Computed values

formula	space group	case	theory	result	experiment
Bi4Sb3Te	No. 6	-	r2SCAN+rVV10	atomic volume 33 Å³ per atom	-
AuSi	No. 63	compare: mixture	LDA	LDA equilibrium volume 20.81 Å³ per atom; E_f (LDA) -0.041 eV/atom	-
BiAgSr	No. 194	-	r2SCAN+rVV10	atomic volume 30 Å³ per atom	volume = 29.10 Å³/atom (diffraction)
AlZn2LiSe4	No. 121	-	HSE06	computed band gap 3.2 eV	-
Mo3Ti3B4	No. 38	-	r²SCAN	volumetric mass density 6.98 g/cm³; E_compound − E_competing phases 17 meV/atom; atomization energy per atom 6.28 eV/atom; electronic density of states at the Fermi level N(E_F) 0.35 per eV per atom	-
LiPdSb	P63/mmc	(10-13) surface	PBEsol	γ_surf 0.7 J m⁻²	-
Bi2Ni2CoS2	No. 12	-	r²SCAN	largest atomic magnetic moment 1.16 μB; magnetic polarization J 0.00 T; magnitude of the spin polarisation of the Fermi-level density of states 0.00 %; magnetic energy difference ΔE = E_other − E_FM (lowest-energy other order) -14 meV per magnetic atom	-
Ti5La4Te3O24	No. 1	-	r²SCAN	volumetric mass density 5.39 g/cm³; E_compound − E_competing phases 7 meV/atom; atomization energy per atom 6.01 eV/atom	-